DFT results

| compound | space group | system | theory | remark | result | experiment |
|---|---|---|---|---|---|---|
| Rb2TeO3 | P321 | -0.75% biaxial strain in the (0001) plane | PBEsol | - | lowest zone-centre optic mode frequency (negative when imaginary) 58.39 cm^-1 | - |
| cubic perovskite SrSiO3 | - | - | r2SCAN | - | V/N 9.8 Å³ per atom | SrSiO3 (C2/c): volume 14.92 Å³/atom (293 K, diffraction) |
| Cs3Au2Cl2Br3 | I4/mmm | - | DD-r²SCANH | - | calculated bandgap 3.85 eV | - |
| HgZn5S5Se | P3m1 | - | MVS | - | m_e* 0.24 mₑ | - |
| Al5N2P3 | Imm2, No. 44 | - | PBEsol | without LO-TO splitting | highest-frequency Γ mode without LO–TO splitting 688 cm^-1 | - |
| B8 BaO | - | uniaxial ε_[1-100] = +2.4%, ε_⊥ = 0 | r2SCAN | - | mean NN distance 2.749 Å; shortest Ba–X distance (X in the first shell) 2.749 Å; longest Ba bond length in the first coordination shell 2.789 Å | - |
| SrHN | Pnma | - | PBEsol | - | V/N 13.5 Å³ per atom | - |
| TiNb2Mo3 | Cmm2 | +3.6% biaxial strain in the (100) plane | HSE06 | - | electronic DOS in a window of about ±0.2 eV centered on the Fermi energy 0.809 states/eV per atom; strain-induced change in total energy 45.84 meV per atom; average of the two in-plane principal stresses (tension taken as positive) 11.72 GPa | - |
| chalcopyrite CuAlTe2 | - | (100) in-plane biaxial strain of -1.5% | r²SCAN+D3(BJ)-ATM | - | calculated bandgap 1.64 eV | unstrained CuAlTe2 (I-42d): band gap 2.06 eV (approximate) |
| Co2GaGe | Fm-3m, No. 225 | - | HSE06 | - | electronic DOS in a window of about ±0.2 eV centered on the Fermi energy 0.259 states/eV per atom; near-E_F spin polarization -14.40 %; arithmetic mean of the Voigt and Reuss shear moduli 45.45 GPa; Hill Young's modulus E_H 124.7 GPa; c11 251.7 GPa; c12 116.3 GPa | - |
| CsRb2MgBr5 | Immm, No. 71 | - | DD-r²SCANH+SOC | - | calculated bandgap 6.78 eV | - |
| Co4Ti3Fe | Im-3m | - | PBEsol+DMFT | - | largest local d moment surviving at long times in the paramagnet 2.365 μ_B; largest instantaneous d-shell magnetic moment 2.634 μ_B | - |
| MgAu2Al | P4/mmm | - | MACE-MPA-0 (machine-learned potential) | - | bulk modulus B 96 GPa | - |
| Cd4Pb2Se3STe2 | C2 | - | PBEsol | without LO-TO splitting | highest-frequency Γ mode without LO–TO splitting 253 cm^-1 | - |
| Y2AgGa | P4/mmm, No. 123 | fixed Y2CuGa cell | MS2 | - | calculated bandgap 0.00 eV | - |
| YAuAgGa | Imm2, No. 44 | - | PET-OMat-S (machine-learned potential) | - | V/N 19.9 Å³ per atom | - |